Calculated properties

According to r2SCAN meta-GGA, La6Pd7Bi6 (space group No. 21) has a calculated band gap of 0.00 eV. At the HSE06 hybrid DFT level, YCuOSe (space group No. 129) shows a calculated band gap of 2.51 eV. In the lab, YCuOSe (P4/nmm) shows an optical gap of 2.58 eV (polycrystal, bulk). According to HSE06 hybrid DFT, CsMn2F5 (space group No. 47) has a calculated band gap of 4.88 eV. According to HSE06 hybrid DFT, Lu2O2Se (space group I4/mmm) has a calculated band gap of 2.63 eV. At the r2SCAN meta-GGA level, Tm2CuSb4 (space group No. 115) (remark: 4f levels left out) shows a calculated band gap of 0.00 eV. According to HSE06 hybrid DFT, RbK2VO4 (space group No. 9) has a calculated band gap of 5.58 eV. At the HSE06 hybrid DFT level, RbCu2Cl3 (space group Cmcm) shows a calculated band gap of 3.73 eV. At the r²SCAN+rVV10 level, TiSn2O4 (space group No. 14) shows a calculated band gap of 1.79 eV. When TiSn2O4 (P42/mbc) is measured, the band gap is 1.5 eV (powder, surface photovoltage spectroscopy). According to r2SCAN meta-GGA, CaGa2N2 (space group No. 194) has a calculated band gap of 1.79 eV. At the HSE06 hybrid DFT level, Sr2Cu3O4Cl2 (space group No. 139) shows a calculated band gap of 2.50 eV. At the r2SCAN meta-GGA level, CeGaSi2 (space group No. 164) shows a calculated band gap of 0.00 eV. At the r²SCAN+rVV10 level, WOCl3 (space group No. 136) (non-spin-polarized) shows a calculated band gap of 0.40 eV. According to HSE06 hybrid DFT, CsYZnTe3 (space group No. 63) has a calculated band gap of 2.18 eV. According to HSE06 hybrid DFT, CsHSe (space group No. 160) has a calculated band gap of 3.71 eV. At the HSE06 hybrid DFT level, cubic Ca2Sn (space group No. 225) shows a calculated band gap of 1.05 eV. Measurements on Ca2Sn (Pnma) find a band gap of 0.9 eV (298 K). According to HSE06 hybrid DFT, AgF (space group No. 15) has a calculated band gap of 1.19 eV. Experiment gives AgF (rocksalt, Fm-3m) a band gap of 2.8 eV (indirect).